Calculations on the Zr-Mn-Cu compound ZrMn4Cu (F-43m, no. 216) with SevenNet-l3i5 (machine-learned potential) yield a shear modulus (Hill average) of 59.50 GPa, a Young's modulus (Hill average) of 162.4 GPa, an elastic constant C11 of 258.4 GPa, an elastic constant C12 of 170.6 GPa, an elastic constant C44 of 72.94 GPa and a highest zone-centre vibration of the computed cell of 292.4 cm⁻¹. Calculations on the zinc zirconium oxide ZnZrO3 (R-3, no. 148) with r2SCAN yield a lowest optical phonon at the zone centre (negative if imaginary) of 124.5 cm⁻¹, a mean electronic relative permittivity of 4.521, a long-wavelength refractive index (mean over directions) of 2.126 and a birefringence (extraordinary less ordinary index) of -0.145. With PBEsol, we obtain for chalcopyrite CdGeP2 a lowest optical phonon at the zone centre (negative if imaginary) of 60.11 cm⁻¹, a mean lattice thermal conductivity at 300 K of 13.90 W/(m K), a lattice thermal conductivity across the c axis at 300 K of 13.95 W/(m K), a lattice thermal conductivity along the c axis at 300 K of 13.79 W/(m K) and a mean lattice thermal conductivity at 300 K with a single isotope of each element of 14.51 W/(m K). Measurements on it find a thermal conductivity of 11 W/(m K) (300 K), a thermal conductivity of 11 W/(m K) (298 K) and a thermal conductivity of 11 W/(m K) (chalcopyrite, 300 K). With MS-PBEl, we obtain for the barium gold gallium germanide BaAu2GaGe (I-4m2, no. 119) a density of states within about 0.2 eV of the Fermi level of 0.443 states/eV per atom. With rSCAN, we obtain for the tantalum vanadium tungsten carbide TaV2W3C3 (P3m1, no. 156) a volume of 12.1 Å³ per atom. With r2SCAN, we obtain for the barium platinum bismuth oxide BaPtBiO6 (P312, no. 149) a lattice constant a of 5.445 Å, a lattice constant c of 5.763 Å, a density of 7.152 g/cm³, a mean distance to the nearest neighbour of 2.069 Å, a shortest distance from Ba to its first shell of neighbours of 2.686 Å and a longest distance from Ba to its first shell of neighbours of 2.686 Å. With HSE12s, we obtain for the Ru-Cu-Al compound RuCu2Al (F-43m, no. 216) an elastic constant C44 of 111.8 GPa and a Poisson's ratio (Hill average) of 0.324. With LAK, we obtain for the Ir-Pt-Al compound IrPtAl2 (P4/mmm, no. 123) a density of states within about 0.2 eV of the Fermi level of 0.186 states/eV per atom and a mean Fermi velocity of 11.28 10⁵ m/s. With r2SCAN, we obtain for the Ru-Ag compound RuAg (Pmma, no. 51) a volume of 15.6 Å³ per atom. Calculations on ordered PbSe0.25S0.75 (Pm-3m, no. 221) with LDA yield an energy of mixing from PbSe and PbS in the Fm-3m structure of 10.26 meV/atom. With PBEsol, we obtain for NaH2SI (Pmma, no. 51) a bulk modulus of 13 GPa. With r2SCAN, we obtain for CuBeGe2As4 (I-42m, no. 121) a volume of 20.5 Å³ per atom.